DFT results

Formula & Symmetry & Case & measured & Functional & Remark & Result \\
\hline
fluorite-type BaF2 & - & - & highest zone-centre phonon = 240.9 cm⁻¹ (fluorite, single crystal, 300 K, Raman spectroscopy) & vdW-DF2 & without LO-TO splitting & highest Γ-point phonon frequency 238 1/cm \\
Cs2AgBiCl6 double perovskite & Fm-3m & - & a = 10.751 Å (single crystal, 293 K, single-crystal X-ray diffraction) & DFT (PBE) & - & cell parameter a 10.947 Å \\
NaMnF3 & Pnma & - & volume = 12.76 Å³/atom (diffraction) & OFR2 & - & volume 12.3 Å^3/atom \\
orthorhombic Ba2SiO4 & - & with r2SCAN cell and atomic positions & - & HISS & - & calculated minimum direct band gap 7.23 eV \\
Bi7O5F11 & C2 & - & volume = 14.85 Å³/atom (293 K, diffraction) & r²SCAN+D4 & - & volume 14.7 Å^3/atom \\
rock-salt EuO & - & - & saturation moment per atom = 3.5 μB (rock salt, low-temperature limit) & DFT (PBE) & - & net spin moment 3.48 μ_B/atom \\
Heusler Ni2NbAl & - & - & - & rev-vdW-DF2 & - & volume 13.3 Å^3/atom \\
beta-K2SO4 & - & - & - & HSE06+D3 & - & calculated VBM–CBM gap 7.56 eV \\
LBO (LiB3O5) & - & with r2SCAN cell and atomic positions & band gap = 7.75 eV (298 K, direct) & B3LYP & - & calculated VBM–CBM gap 8.68 eV \\
Cs3Nb2AsSe11 & Cc & - & - & r²SCAN0 & - & calculated VBM–CBM gap 2.87 eV \\
Cs2ZnGe3Se8 & P2_12_12_1 & - & - & rVV10 & - & heat of formation -0.63 eV/atom \\
B20 MnSi & P213 & - & a = 4.557 Å (cubic) & r2SCAN meta-GGA & - & cell parameter a 4.556 Å \\
In2BP3O12 & P6_3/m & with r2SCAN cell and atomic positions & - & an optimally tuned hybrid with spin-orbit coupling & - & calculated minimum direct band gap 7.97 eV \\
AlB2-type ScB2 & P6/mmm & - & Young's modulus = 480 GPa (experiment quoted from Levchenko et al.) & RPBE & - & shear modulus of a randomly oriented polycrystal 188 GPa; orientation-averaged Young's modulus 419 GPa; isotropic Poisson's ratio 0.117; single-crystal elastic constant C11 479 GPa; single-crystal elastic constant C12 46.0 GPa; single-crystal elastic constant C13 61.0 GPa \\
Be3Mn4Si3O12S & P-43n & - & - & RPBE & - & single-crystal elastic constant C33 152 GPa; single-crystal elastic constant C44 51.8 GPa; single-crystal elastic constant C66 51.8 GPa \\
B1 LaP & - & - & volume = 27.34 Å³/atom (diffraction) & AM05 & - & volume 26.8 Å^3/atom \\
H4B2O4 & P2_1/c & - & - & r²SCANh & - & calculated minimum direct band gap 6.07 eV \\
B2 MgAg & - & - & bulk modulus = 65.5 GPa (beta', single crystal, 300 K, from single-crystal elastic constants) & B3LYP & - & bulk modulus K 60 GPa \\
CdFe2O4 spinel ferrite & - & - & - & BLYP & - & volume 12.5 Å^3/atom \\
PdPb2 & I4/mcm & - & Debye temperature = 152 K (calorimetric, low-temperature specific heat) & r²SCANh & - & Debye temperature 146 K \\
Ag8GeS6 & Pna2_1 & - & formation enthalpy = -288 kJ/mol (at 298 K, by electromotive force measurements) & r2SCAN meta-GGA & - & heat of formation -0.23 eV/atom \\
LiZnP & F-43m & - & volume = 16.08 Å³/atom (diffraction) & rev-vdW-DF2 & - & volume 15.6 Å^3/atom \\
mullite-type BiMn2O5 & - & - & - & PBE+U & - & shear modulus of a randomly oriented polycrystal 61.7 GPa; orientation-averaged Young's modulus 158 GPa; isotropic Poisson's ratio 0.285; single-crystal elastic constant C11 134 GPa; single-crystal elastic constant C12 91.9 GPa; single-crystal elastic constant C13 73.7 GPa \\
Hf3Si2 & P4/mbm & - & - & BLYP & - & heat of formation -0.60 eV/atom \\